Calculated properties

Within rVV10, rhombohedral graphite (carbon) in R-3m, rhombohedral (-1% uniaxial strain parallel to [11-20]) is found to have a minimum optical phonon frequency ω_min at the Γ point (imaginary modes negative) of 859.6 1/cm. cubic PdCaF6 in Fm-3m, cubic was studied in r²SCAN+D3(BJ), where its total (electronic + ionic) dielectric constant equals 4.3. monoclinic ZrAg2KCsS4 in P2, monoclinic was studied in SCAN+rVV10, where its E_form equals -1.23 eV/atom. Within DFT-r2SCAN, tetragonal Ta2AsPO10 in P-4m2, tetragonal is found to have a relative permittivity εr (electronic contribution, averaged over directions) of 3.846, a zero-frequency electronic refractive index (directional average) of 1.961 and a birefringence (ne − no) of 0.048. Measurements on unstrained TiGe2 (Fddd) find a band gap of 0 eV (metallic, no gap). Within DFT-HSE06, C54 titanium digermanide in Fddd, orthorhombic (biaxial ε∥ = +1%, (100) plane) is found to have a calculated Eg of 0.00 eV. Within DFT-r2SCAN, rhombohedral CdSiS3 in R-3, rhombohedral is found to have an E_form of -0.62 eV/atom. When TiS (R-3m) is measured, the volume is 14.86 Å³/atom (diffraction). Within MS1, tetragonal TiS (titanium monosulphide) in I4_1md, tetragonal is found to have an average volume per atom of 14.9 Å³ per atom. Within DFT-PBEsol, Fe5Al4Si in P4/mmm (-1.5% biaxial strain in the (110) plane) (remark: without LO-TO splitting) is found to have a highest optical phonon frequency at Γ of 391 1/cm. Within DFT-HSE06, AgCa2GaTe4 in I-42m is found to have a calculated smallest valence-to-conduction band gap at the same k-point of 2.201 eV and a hole effective mass (harmonic mean over directions) of 2.239 m0. hexagonal AlCuNiZr in P6_3mc, hexagonal was studied in PET-OMat-S (machine-learned potential), where its bulk elastic modulus equals 134 GPa. Within DFT-HSE06, tetragonal Ni2AuTa in I4/mmm, tetragonal (remark: without LO-TO splitting) is found to have a highest optical phonon frequency at Γ of 217 1/cm. tetragonal ZnPdRhGe in P4mm, tetragonal was studied in DFT-r2SCAN, where its near-Fermi-level density of states (DOS, window half-width ≈ 0.2 eV) equals 0.483 states/eV per atom, its avg. Fermi velocity vF equals 4.097 10⁵ m/s, its ħω_p (directional average) equals 4.587 eV, its in-plane Drude plasma frequency equals 5.037 eV, its c-axis Drude plasma frequency equals 3.515 eV and its directionally averaged resistivity–mean free path product equals 12.61 10⁻¹⁶ Ω m². Within AM05, orthorhombic ZnNiSi in Pmmm, orthorhombic (remark: doubtful: it includes the strain energy of another functional's geometry) is found to have an E_form of -0.24 eV/atom. monoclinic AlBN2 in Cm, monoclinic (biaxial ε∥ = +1.5%, (001) plane) was studied in r²SCAN+rVV10, where its total energy per atom referenced to zero strain equals 6.414 meV/atom and its half-trace of the in-plane stress tensor (compression negative) equals 7.863 GPa. Within DFT-PBEsol, orthorhombic LiSr2Si in Amm2, orthorhombic is found to have a near-Fermi-level density of states (DOS, window half-width ≈ 0.2 eV) of 0.754 states/eV per atom, an avg. Fermi velocity vF of 2.560 10⁵ m/s, a Voigt–Reuss–Hill shear modulus of 13.77 GPa, a Young's modulus E in the Hill approximation of 35.11 GPa, a ħω_p (directional average) of 2.397 eV and a directionally averaged resistivity–mean free path product of 25.36 10⁻¹⁶ Ω m². Within SCAN, VSe in P63/mmc (+1% uniaxial strain along [0001]) (remark: not the ground state) is found to have a largest local spin magnetic moment μ_spin of 2.653 μB. Within optB86b-vdW, tetragonal Pd5MgP in P4/mmm, tetragonal is found to have a near-Fermi-level density of states (DOS, window half-width ≈ 0.2 eV) of 0.349 states/eV per atom. IrPt in I41/amd was studied in rev-vdW-DF2, where its near-Fermi-level density of states (DOS, window half-width ≈ 0.2 eV) equals 1.218 states/eV per atom and its avg. Fermi velocity vF equals 4.278 10⁵ m/s. Within DFT-PBEsol, tetragonal Zn4LaSi3 in P4/mmm, tetragonal is found to have a near-Fermi-level density of states (DOS, window half-width ≈ 0.2 eV) of 0.237 states/eV per atom, a Voigt–Reuss–Hill shear modulus of 51.59 GPa, a Young's modulus E in the Hill approximation of 129.9 GPa, a C11 of 136.8 GPa, a C12 of 68.50 GPa and a C13 of 59.19 GPa. Within DFT-r2SCAN, CsKBrI in R3m (-1% uniaxial strain along [0001]) is found to have a mean transverse normal strain of 0.393 %. Within DFT-PBEsol, wurtzite CdS in P63mc (-2.25% uniaxial strain along [1-100], other dimensions held) is found to have a total energy per atom referenced to zero strain of 3.808 meV/atom and a stress along the uniaxial loading direction (positive for tension) of -1.981 GPa. rhombohedral Mg6CdS7 in R3m, rhombohedral was studied in DFT-HSE06, where its calculated smallest valence-to-conduction band gap at the same k-point equals 3.402 eV. Within r²SCAN+D3(BJ)-ATM, monoclinic Rb5CsOTe2 in Cm, monoclinic is found to have an average volume per atom of 37.4 Å³ per atom. Within DFT-PBEsol, CsHgBiBr3Cl3 in P1 (remark: doubtful: it relaxed to a cell whose proportions differ from the given one's by over 8%) is found to have a Debye temperature ΘD from the average sound velocity of 87.56 K and a hole effective mass (harmonic mean over directions) of 4.498 m0.